First-principles data

Experiment gives Si (Fd-3m) a volume of 20.02 Å³/atom (diffraction). DFT-PBE gives β-tin Si (space group I4_1/amd, tetragonal) a mean atomic volume of 15.5 A^3/atom.
DFT-PBE predicts that CuAu-ordered Ga2AsSb (-0.5% uniaxial strain along [001]) has a mean atomic volume of 26.8 A^3/atom.